First-principles data

Crystal	Space group	Case	Method	Remark	Result	measured
PoCl2	P4/mmm	optimization started from an orthorhombic Pmmm cell	DFT (LDA)	-	elastic constant C13 38.82 GPa; elastic constant C33 91.18 GPa; elastic constant C44 1.00 GPa; energy relative to the P4/mmm structure 2.01 meV/atom; Poisson's ratio (Hill average) 0.416	-
ordered LaZn1.5Hg2.5	C2	-	DFT (PBEsol)	-	density of states within about 0.2 eV of the Fermi level 0.498 states/eV per atom	-
Sn-Cu-Ni compound Sn3CuNi2	R-3c	-	DFT (PBEsol)	-	elastic constant C33 180.9 GPa; elastic constant C44 78.80 GPa; Poisson's ratio (Hill average) 0.318; longitudinal speed of sound in a polycrystal 4.598 km/s; transverse speed of sound in a polycrystal 2.374 km/s; elastic Debye temperature 306.7 K	-
K2SeF2Cl4	I4/mmm	-	DFT (PBEsol)	-	formation energy -1.54 eV per atom	-
Ba2SnO2Te2	P21/m	-	WC	doubtful: it includes the strain energy of another functional's geometry	formation energy -1.71 eV per atom	-
BaPbTaNbO6	F-43m	-	rSCAN	doubtful: it includes the strain energy of another functional's geometry	formation energy -2.72 eV per atom	-
ordered HfS0.4Se1.2Te0.4	P3m1	ε_biax = +1.2% in the (0001) plane	r²SCAN+D3(BJ)	-	strain normal to the (0001) plane -0.573 %	-
SbNi2GaO6	R3	-	MACE-MPA-0 (machine-learned potential)	-	bulk modulus 186 GPa	-
lithium platinum hydride Li2PtH6	Fm-3m	[110] axis strained uniaxially by -1%	MACE-MPA-0+D3(BJ) (machine-learned potential)	-	volume 8.0 Å³ per atom	-
C2N2Te3	Pnma	at 0.5 GPa	GW (G0W0@r²SCAN)	-	theoretical smallest direct gap 2.958 eV	-
Ba-Pt-Zn-Ga compound BaPtZnGa2	I-4m2	-	BLYP	-	theoretical band gap 0.00 eV	-
ordered Ti5Se0.5S3.5	P1	in the Pt10SeS7 lattice	DFT (PBEsol)	-	density of states within about 0.4 eV of the Fermi level 0.931 states/eV per atom	-
gallium aluminum carbide GaAl2C	P63/mmc	-	rMS-RPBEl	-	volume 13.6 Å³ per atom	-
cadmium telluride CdTe	Pnma	-	DFT (LDA)	-	volume 31.1 Å³ per atom	CdTe (F-43m): volume 34.01 Å³/atom (diffraction)
SbRuO3	Pm-3m	-	WC	doubtful	density of states within about 0.2 eV of the Fermi level 0.763 states/eV per atom; spin polarisation near the Fermi level -36.49 %; largest spin moment on one atom 0.758 μB	-
ordered Sn0.5Si1.5O3	R-3	-	rev-vdW-DF2	-	volume 13.2 Å³ per atom	-